{"formula": "monoclinic InAl3PAs3", "sg": "Pm, #6", "case": "-1.6% uniaxial strain along [001]", "xc": "PBE+D4", "calculated smallest direct gap [eV]": 1.297}
{"formula": "orthorhombic WRuIrCo", "sg": "Pmmm, #47", "case": "+1.5% uniaxial strain along [100], other dimensions held", "xc": "optB88-vdW", "minimum optical phonon frequency ω_min at the Γ point (imaginary modes negative) [cm^-1]": 79.00}
{"formula": "trigonal In2GaNSb2", "sg": "P3m1, #156", "xc": "PET-MAD-S 1.6 (machine-learned potential)", "elastic stiffness c44 [GPa]": 22.82, "isotropic Poisson ratio (VRH)": 0.331, "v_L (polycrystal) [km/s]": 3.801, "polycrystalline shear wave velocity [km/s]": 1.911, "Debye temperature from elastic constants [K]": 215.8}
{"formula": "orthorhombic NaNbO3", "sg": "Amm2, #38", "xc": "rSCAN", "calculated smallest direct gap [eV]": 3.518, "experimental value": "NaNbO3 (Pbcm): smallest direct gap 4.45 eV (295 K, spectroscopic ellipsometry)"}
{"formula": "rocksalt YS", "xc": "PW91", "B_0 [GPa]": 95, "experimental value": "bulk modulus 96.95 GPa"}
{"formula": "hexagonal ordered W0.5Mo0.5Se2", "sg": "P-6m2, #187", "xc": "HSEsol", "calculated smallest direct gap [eV]": 1.818, "experimental value": "W0.5Mo0.5Se2 (alloy, P63/mmc): smallest direct gap 1.6 eV (80 K, reflectance)"}
{"formula": "monoclinic HfSnI8", "sg": "P2, #3", "xc": "PET-MAD-S 1.6+D3(BJ) (machine-learned potential)", "remark": "without LO-TO splitting", "maximum zone-center phonon frequency (no LO-TO splitting) [cm^-1]": 192}
{"formula": "orthorhombic ordered Hf0.5Ti0.5Ge", "sg": "Pmma, #51", "xc": "DFT (PBEsol)", "distance from Ti to its farthest first-shell neighbor [Å]": 3.094}
{"formula": "SiSe2", "sg": "Ibam", "case": "-1.2% uniaxial strain along [001]", "xc": "HSE03", "calculated energy band gap [eV]": 2.14, "experimental value": "unstrained SiSe2 (phase not stated): band gap 2.4 eV"}
{"formula": "alpha-quartz-type BPO4", "xc": "mBJ", "calculated energy band gap [eV]": 9.81}
{"formula": "SbNbC2", "case": "atomically thin sheet, +2.4% uniaxial strain in its plane, at right angles to a shortest lattice vector", "xc": "GLLB-SC", "hole conductivity effective mass (directional harmonic mean) [m₀]": 0.822}
{"formula": "wurtzite GaP", "sg": "P63mc", "xc": "DFT (PBEsol)", "remark": "without LO-TO splitting", "maximum zone-center phonon frequency (no LO-TO splitting) [cm^-1]": 367, "experimental value": "GaP (zinc blende, F-43m): highest zone-centre phonon 367.3 cm⁻¹ (300 K, Raman scattering)"}